According to DFT (PBEsol), NiCo3Hf2Si4 (#21) (remark: without LO-TO splitting) has a top zone-centre optical mode of 529 cm-1. According to DFT (PBEsol), RuCeAsO (#129) has a magnetization M of 0.2 Bohr magnetons per atom. At the DFT (PBEsol) level, Ni5AgCo2 (#3) shows a calculated energy gap of 0.0 eV. According to PET-OMat-S (machine-learned potential), AlGa2Ni6 (#12) has an E_f of -0.3 eV atom⁻¹. According to AK13, FeTlO3 (R-3) has a largest on-site spin moment of 2.418 μ_B. At the DFT (r2SCAN) level, Ni2In-type NiMnSi (under 1.5 GPa) shows a calculated energy gap of 0.0 eV. At the hybrid DFT (HSE06) level, Ca2SnPbAsP (P4mm) shows a V/N of 27 Å3/atom. According to EV93, a 2D sheet of yttrium iodide (lattice fixed to that of NpI3) has an ionization potential of 5.5 eV. At the DFT (r2SCAN) level, Fe3Mo (#63) (remark: doubtful) shows an average DOS within approximately ±0.2 eV of the Fermi level of 0.712 states/eV per atom, a spin polarization near the Fermi level of 30.42 % and a largest on-site spin moment of 2.631 μ_B. At the DFT (r2SCAN) level, Hg4SSe2Te (R3m) (+0.75% biaxial strain in the (10-10) plane) shows a cell parameter a of 4.380 angstrom, a lattice parameter c of 43.51 angstrom, a D_calc of 7.655 g/cm³, a mean nearest-neighbour distance of 2.662 angstrom, a d_max from Te to its first coordination shell of 2.841 angstrom and a strain along the (10-10) plane normal of -0.888 %. According to rVV10, C4H10N2S4 (#14) (remark: doubtful) has a mh* (harmonic average over directions) of 1.312 m_0. At the DFT (PBEsol) level, Bi2Ge2O7 (Fd-3m) (+2.4% uniaxial strain along [001]) shows a me* of 0.57 m_0. At the hybrid DFT (HSE06) level, Bi2FeCaO6 (#146) shows a magnetization M of 0.2 Bohr magnetons per atom. According to rVV10, europium oxyiodide (#129) has a V/N of 25 Å3/atom. Experimentally, it has a volume of 24.41 Å³/atom (diffraction). According to DFT (r2SCAN), VTiO4 (#119) has a V/N of 11 Å3/atom. At the DFT (LDA) level, C30H12O4 (#2) shows a calculated minimum direct band gap of 1.417 eV. Experiment gives C30H12O4 (P-1) an optical gap of 2.2 eV (film, UV-vis absorption onset). At the DFT (PBEsol) level, Mg2TiO4 (Imma) shows a me* of 1.64 m_0. At the DFT (PBEsol) level, CuAu2PO4 (#1) (lattice fixed to that of Au2CuAsO4) shows a calculated energy gap of 0.5 eV. At the hybrid DFT (HSE06) level, Pb5ZnSe3Te3 (P3m1) shows a V/N of 31 Å3/atom. At the r²SCAN+D3(BJ) level, Ti2Cl3Br3 (#38) ((010)-plane biaxial strain: +3%, cell clamped out of plane) shows a mean nearest-neighbour distance of 2.468 angstrom, a shortest Br nearest-neighbour distance of 2.519 angstrom and a d_max from Br to its first coordination shell of 2.602 angstrom. According to PET-OMAD-S (machine-learned potential), molybdenum triselenide (#74) has a V/N of 22 Å3/atom. According to B1WC, CaAuAgO2 (#15) has a calculated energy gap of 2.4 eV. According to rev-vdW-DF2, SnPbO2 (#59) has a V/N of 21 Å3/atom. At the DFT (PBEsol) level, AlNb3N2 (#194) ((0001) biaxial strain, ε = -3%) shows a V/N of 13 Å3/atom.